Simulation summary

compound  space group  case  functional  remark  result  measured
Nb4CoSi  P4/mcc  (102) surface, no spin  PBEsol  -  electron work function 3.9 eV  -
Ba2CuO2Cl  R-3m  -  DD-r2SCANH with spin-orbit coupling  -  calculated bandgap 5.1 eV  -
cubic Cd31TiSe32 (cadmium titanium selenide)  Pm-3m  -  r2SCAN  -  formation energy -0.7 eV/atom  -
Cu2Ga2Se3S  C2  -  HSE06  -  cell volume per atom 21 Å³ per atom  -
BiPdS  P213  (100) surface  the study of adsorption in HSE06+D4 (starting from r2SCAN's structures)  -  H adsorption energy (HSE06+D4) -0.05 eV; S adsorption energy (HSE06+D4) 0.01 eV; E_ads(H) − E_ads(S) (HSE06+D4) -0.06 eV  -
orthorhombic silver aluminium oxide  -  (100) surface plane  r2SCAN  -  surface formation energy 1.3 J/m²  -
rhombohedral Ce6YO12 (cerium yttrium oxide)  R-3  -  r2SCAN  the magnetic order is undecided  total magnetic moment per atom 0.2 μB/atom  -
orthorhombic MgZn2Te3 (magnesium zinc telluride)  Imm2  -  the study of doping limits (r2SCAN, against HSE06's band edges)  -  p-type doping limit above the VBM -0.22 eV; upper limit of the Fermi level under n-type doping, measured down from the CBM 0.36 eV; lower of the n-type and p-type doping limits -0.22 eV  -
tetragonal Pt5CdP (platinum cadmium phosphide)  P4/mmm  -  r2SCAN  -  rigidity modulus 67 GPa; E-modulus 182 GPa  -
NiAl3  Pnma  -  r2SCAN  −2.25 eV and −1.83 eV on other faces  fluorine adsorption energy calculated with the r²SCAN functional -2.142 eV  -
rhombohedral Al54PN53  R3  -  r2SCAN  -  total magnetic moment per atom 0.0 μB/atom  -
triclinic BiZn2VO6 (bismuth zinc vanadium oxide)  P-1  -  G0W0 with the Bethe-Salpeter equation (from r2SCAN)  -  calculated optical bandgap at the G0W0/BSE level 3.98 eV; lowest direct excitonic transition energy from G₀W₀ and the Bethe–Salpeter equation 4.00 eV; calculated exciton binding energy included in the optical gap 0.68 eV  band gap 2.4 eV (powder, diffuse reflectance)
Cs2Bi4Se7  P21/m  -  r2SCAN+rVV10  -  E_b (hydrogenic acceptor) 12.0 meV; hydrogenic acceptor radius 17.5 Å; hydrogenic donor binding energy 5.9 meV; a_B* of a hydrogen-like donor 39.3 Å; static dielectric constant for point-charge screening 32.3  -
ScCo3C  Pm-3m  (100) surface  r2SCAN  -  hydrogen adsorption energy calculated with the r²SCAN functional -1.43 eV  -
orthorhombic GeSe2 (germanium(IV) selenide)  Fdd2  start: r²SCAN  GW (G₀W₀@r2SCAN)  -  calculated bandgap 2.9 eV  GeSe2 (P21/c): band gap 2.74 eV (at an unstated temperature)
orthorhombic Mn5Co6Ge (manganese cobalt germanide)  Immm  -  r2SCAN  -  transport spin polarization (negative if minority spins dominate) 100 %; minimum plasma energy ħω_p over all directions 2.50 eV; ω_p (maximum over directions) 2.88 eV; electron mean free path–resistivity product λρ_0 18.8 10⁻¹⁶ Ω m²; resistivity times electron mean free path along the axis where the product is smallest 17.5 10⁻¹⁶ Ω m²; resistivity times electron mean free path along the axis where the product is largest 21.4 10⁻¹⁶ Ω m²  -